DFT results

At the r2SCAN level, Bi$_{2}$O$_{3}$ (P2$_{1}$/m, no. 11) shows an average volume per atom of 17 Å³/atom. Experimentally, Bi2O3 (P-421c) has a volume of 16.88 Å³/atom (diffraction).
At the r²SCAN+rVV10 level, Mg$_{2}$Ga$_{2}$PN$_{5}$ (Imm2, no. 44) shows an average volume per atom of 11 Å³/atom.
At the r²SCAN+rVV10 level, CoAs2 (P21/c) (no spin) shows an average volume per atom of 15 Å³/atom. In the lab, CoAs2 (P21/c) shows a volume of 15.42 Å³/atom (diffraction).
At the r2SCAN level, Mn$_{2}$Pd$_{5}$Au$_{5}$ (C2/m, no. 12) shows an average volume per atom of 16 Å³/atom.